## Sn4SSe3 [Pmmm]
MACE-MPA-0 (machine-learned potential) results
mean atomic volume: 27.1 Å³ per atom

## Hf2Mo2C3N [R3m]
DFT-PBEsol results
mean atomic volume: 10.9 Å³ per atom

## Sn3Si4C3Ge4 [R3m], at 2 GPa
r2SCAN+rVV10 results
mean atomic volume: 17.7 Å³ per atom

## SiSn [F-43m], at 2 GPa
DFT (r2SCAN) results
mean atomic volume: 26.4 Å³ per atom

## TaNbO5 [P2/m], -1% biaxial strain in the (100) plane
SevenNet-0 (machine-learned potential) results
mean atomic volume: 12.7 Å³ per atom

## NiCoO2 [R-3m], +2.25% biaxial strain in the (0001) plane
MACE-MPA-0 (machine-learned potential) results
mean atomic volume: 10.9 Å³ per atom

## Ba2RuNbO6 [P4/mmm], +2% uniaxial strain along [110]
DFT-PBEsol results
mean atomic volume: 13.2 Å³ per atom

## Co3Pd [Imm2], -1% uniaxial strain along [100]
SevenNet-0 (machine-learned potential) results
mean atomic volume: 12.2 Å³ per atom

## titanium monosilicide [Cmmm], +2% uniaxial strain along [010]
MACE-MPA-0 (machine-learned potential) results
mean atomic volume: 14.6 Å³ per atom

## alpha-tin [Fd-3m]
DFT (r2SCAN) results
mean atomic volume: 35.4 Å³ per atom
experiment: volume 34.19 Å³/atom (diffraction)

## HfZrNbN3 [P-3m1], P-3m1 order with 0% unlike pairs
DFT-PBE results
mean atomic volume: 11.5 Å³ per atom

## Sr2RhO2S2 [Imm2], +1% biaxial strain in the (001) plane
MACE-MPA-0 (machine-learned potential) results
remark: doubtful: it relaxed to a cell whose proportions differ from the given one's by over 8%
mean atomic volume: 19.6 Å³ per atom

## Ti2NbCo8Cu [Pmm2], -1% biaxial strain in the (001) plane
DFT-PBEsol results
mean atomic volume: 11.5 Å³ per atom

## Ce2YScO6 [P3m1], at 8 GPa
CHGNet 0.3.0 (machine-learned potential) results
mean atomic volume: 13.2 Å³ per atom

## WZrRuN3 [P-6]
PET-OMat-S (machine-learned potential) results
mean atomic volume: 11.6 Å³ per atom

## strontium selenogallate [Cccm], +1.2% biaxial strain in the (010) plane
DFT-PBEsol results
mean atomic volume: 26.6 Å³ per atom

## Sc2YInN4 [Pmm2]
PET-OMat-S+D3(BJ) (machine-learned potential) results
mean atomic volume: 12.4 Å³ per atom

## AsFe2SbO6 [R3m]
DFT-PBE results
remark: not the ground state
mean atomic volume: 14.0 Å³ per atom

## SnHfO4 [P-421m]
PET-MAD-S 1.6+D3(BJ) (machine-learned potential) results
mean atomic volume: 12.2 Å³ per atom

## B2 nickel monoaluminide [Pm-3m]
DFT-PBE results
mean atomic volume: 12.1 Å³ per atom
experiment: volume 11.96 Å³/atom (diffraction)

## shandite-type Pd3Pb2Se2
DFT (r2SCAN) results
mean atomic volume: 21.8 Å³ per atom

## ordered Ta0.5Nb0.5 [P21/m]
DFT-PBEsol results
mean atomic volume: 17.6 Å³ per atom

## wurtzite AlSb [P63mc]
DFT-PBE results
mean atomic volume: 30.2 Å³ per atom
experiment: AlSb (F-43m): volume 28.86 Å³/atom (diffraction)

## Ti2HfMoC4 [C2/m], -2.4% uniaxial strain along [010]
PET-OMAD-S (machine-learned potential) results
mean atomic volume: 10.4 Å³ per atom

## LuNbO4 [P-4m2], at 8 GPa
DFT-PBE results
mean atomic volume: 11.0 Å³ per atom

## Pb2SnSeTe2 [Cm]
MACE-MPA-0 (machine-learned potential) results
mean atomic volume: 32.9 Å³ per atom

## BiIr2NbS8 [Pmn21], -1% biaxial strain in the (001) plane
r2SCAN+D3(BJ) results
mean atomic volume: 20.3 Å³ per atom

## K2NiAs2 [Cmcm]
MACE-MPA-0 (machine-learned potential) results
mean atomic volume: 27.7 Å³ per atom
experiment: volume 26.32 Å³/atom (diffraction)

## ordered TiSi0.5Ge0.5 [Pmmm], +1% biaxial strain in the (001) plane
PET-OMat-S (machine-learned potential) results
mean atomic volume: 15.6 Å³ per atom

## silver indium sulfide [Fdd2]
DFT (r2SCAN) results
mean atomic volume: 24.6 Å³ per atom
experiment: AgInS2 (R-3m): volume 19.76 Å³/atom (diffraction)

## NbMoAl10 [R-3]
PET-OMAD-S (machine-learned potential) results
mean atomic volume: 15.5 Å³ per atom

## ordered CuIn0.5Ga0.5O2 [P-6m2], +1.5% uniaxial strain along [0001]
r2SCAN+D4 results
mean atomic volume: 12.2 Å³ per atom